First-principles data

Y3Cu4Si4 (Immm, #71) by DFT-r2SCAN => elastic shear modulus 82 GPa, Young's modulus (Y) 199 GPa
Sb2Si3O9 (P6_3/m, #176) by DD-r2SCANH with spin-orbit coupling => DD-r2SCANH minimum direct gap minus fundamental gap 0.26 eV
Mn2Pd9Tl (P4/mmm, #123) by DFT-r2SCAN => E_f -0.31 eV atom⁻¹
gallium antimonate (Cmmm, #65) by DFT-HSE06 => average volume per atom 10.8 Å³ per atom
Zn16Ge8Si7BN32 (P1, #1) by r2SCANh => calculated E_gap 0.96 eV
AgPd5Te8 (F-43m, #216) by DFT-r2SCAN => magnetic moment 0.00 Bohr magnetons per atom
Ba5Nb4O15 (P-3m1, #164) by DD-r2SCANH with spin-orbit coupling => calculated E_gap 4.89 eV [expt.: band gap = 3.78 eV (powder, diffuse reflectance)]
Cd5Se4S (P3m1) by DFT-HSE06 => calculated Eg^dir 1.57 eV, calculated energy gap including spin-orbit interaction 1.44 eV